Calculated properties

According to HSE06@PBE, a (110) slab of InP (indium phosphide) (8.3-Å-thick slab) has a calculated band gap E_g of 1.96 eV. As measured, bulk InP (zincblende, F-43m) has a band gap of 1.29 eV (300 K).
According to r2SCAN+rVV10, Bi2Te3 (bismuth telluride) (space group R-3m, No. 166) has a calculated band gap E_g of 0.68 eV. In experiments on it, the band gap is 0.15 eV (300 K).
According to GLLB-SC, an atomically thin sheet of BN (boron nitride) (space group P-6m2, No. 187) (2L) has a calculated band gap E_g of 7.49 eV. Measurements on BN (P-6m2) find an optical gap of 6.1 eV (film, 1 layer, 10 K, deep-UV reflectance and photoluminescence).
At the AM05 level, ordered InSb0.75P0.25 (space group P-43m, No. 215) shows a calculated band gap E_g of 0.00 eV.
According to DFT (PBE), SnCO4 (space group I-4, No. 82) has a calculated band gap E_g of 2.60 eV.
At the DFT (PBE) level, AlBSb2 (space group P-4m2, No. 115) shows a calculated band gap E_g of 0.00 eV.
According to DFT (LDA), an atomically thin sheet of YOI (yttrium oxyiodide) (space group P4/nmm, No. 129) (2L) has a calculated band gap E_g of 3.34 eV.
At the HSE06+D3(BJ) level, the (11-20) surface of InGa2As2Sb (space group P3m1) (6.4 Å film) shows a calculated band gap E_g of 0.89 eV.